Formula, Space group, System, Functional, Result, measured
Zn4S3Se, Pmm2, "Bi substituting for Se, 1 in 4", DFT-PBEsol, "length of lattice vector a 3.802 Å; b 7.766 Å; lattice parameter c 5.521 Å; doped-site bond distance d_avg, averaged over the 4 nearest neighbours 2.607 Å; per-atom volume change ΔV/V_0 2.085 %", -
TiPdCdZn, Pmm2, "Al atom occupying a Zn lattice site, 12.5% Al doping", DFT-PBEsol, "length of lattice vector a 3.001 Å; b 4.575 Å; lattice parameter c 4.673 Å; doped-site bond distance d_avg, averaged over the 12 nearest neighbours 2.836 Å; per-atom volume change ΔV/V_0 0.347 %", -
AlOCl, Pmmn, -, r²SCAN+D3(BJ), length of lattice vector a 3.134 Å; b 3.610 Å; lattice parameter c 7.754 Å, "a = 3.61, b = 3.62, c = 7.67 Å (diffraction, on the paper's own axes)"
GeSi3C4, P3m1, -, DFT-PBE, length of lattice vector a 3.140 Å; lattice parameter c 10.28 Å, -
SnSi4C5, I-4m2, "B atom occupying a C lattice site (site 3 of 3), 10% B doping", DFT-PBE, "length of lattice vector a 3.188 Å; lattice parameter c 23.09 Å; doped-site bond distance d_avg, averaged over the 4 nearest neighbours 2.087 Å; per-atom volume change ΔV/V_0 1.771 %", -
Li2TaNbO6, R3, "Mo substituting for Ta, 1 in 4", DFT-PBEsol, "length of lattice vector a 5.128 Å; lattice parameter c 13.76 Å; doped-site bond distance d_avg, averaged over the 6 nearest neighbours 1.955 Å; per-atom volume change ΔV/V_0 -0.397 %", -
PbSrNb2O6, I-42m, -, DFT-PBE, length of lattice vector a 5.743 Å; lattice parameter c 8.169 Å; density 7.109 g/cm^3; ⟨d_NN⟩ 2.180 Å; smallest interatomic separation 2.041 Å, -
MgZnO2, P3m1, "In atom occupying a Mg lattice site, (0001)-oriented, in-plane biaxial strain of -1.5%, 1 of 9 sites doped", DFT-PBEsol, "length of lattice vector a 3.218 Å; lattice parameter c 5.304 Å; doped-site bond distance d_avg, averaged over the 4 nearest neighbours 2.087 Å; per-atom volume change ΔV/V_0 1.732 %", -
MgCuAs, P4/nmm, -, DFT-PBE, length of lattice vector a 4.010 Å; lattice parameter c 6.312 Å; density 5.327 g/cm^3; ⟨d_NN⟩ 2.610 Å; smallest interatomic separation 2.571 Å, "a = 3.95, c = 6.22 Å (Cu2Sb type)"
Cs2PdI6, I4/mmm, -, DFT-r2SCAN, length of lattice vector a 9.124 Å; lattice parameter c 9.220 Å; density 4.905 g/cm^3; ⟨d_NN⟩ 2.999 Å; smallest interatomic separation 2.651 Å, "a = 8.987, c = 9.24 Å (single crystal, single-crystal X-ray diffraction)"
GeSi7, R3m, "Ga atom occupying a Ge lattice site, 1 in every 4 substituted", DFT (LDA), length of lattice vector a 3.839 Å; lattice parameter c 37.77 Å; per-atom volume change ΔV/V_0 0.044 %, -
NiSi2, Fm-3m, -, DFT-PBEsol, length of lattice vector a 5.391 Å; density 4.870 g/cm^3; ⟨d_NN⟩ 2.334 Å; smallest interatomic separation 2.334 Å, "a = 5.41 Å (C1 (CaF2 type)), density 4.83 g/cm³"